{"formula": "Pd7Mn", "sg": "R-3m", "xc": "LDA", "net magnetic moment [μB per atom]": 0.00}
{"formula": "PdCuAuIn", "sg": "Pmmm", "xc": "vdW-DF-cx", "computed band gap [eV]": 0.00}
{"formula": "Li8Cu", "sg": "I4/mmm", "case": "+1% biaxial strain in the (100) plane", "xc": "r²SCAN", "remark": "doubtful", "volume [Å³ per atom]": 17.9}
{"formula": "Ge2Sn2STe3", "sg": "P4/mmm", "xc": "HSE06", "computed band gap [eV]": 0.00}
{"formula": "HfCu2Rb2Te4", "sg": "C2/m", "xc": "PET-OMat-S (machine-learned potential)", "shear modulus (Hill average) [GPa]": 15.20, "Young's modulus (Hill average) [GPa]": 38.73, "Poisson's ratio (Hill average)": 0.274, "longitudinal speed of sound in a polycrystal [km/s]": 2.848, "transverse speed of sound in a polycrystal [km/s]": 1.589, "elastic Debye temperature [K]": 169.1}
{"formula": "Hf2NbS3Te3", "sg": "P3m1", "xc": "r²SCAN+D3(BJ)", "volume [Å³ per atom]": 24.9}
{"formula": "α-Al2SrO4", "xc": "TPSS", "volume [Å³ per atom]": 14.0, "expt.": "volume = 13.71 Å³/atom (diffraction)"}
{"formula": "Sn2VS6", "sg": "C2/m", "xc": "LDA", "density of states within about 0.2 eV of the Fermi level [states/eV per atom]": 0.486, "spin polarisation near the Fermi level [%]": 74.75, "largest spin moment on one atom [μB]": 0.910}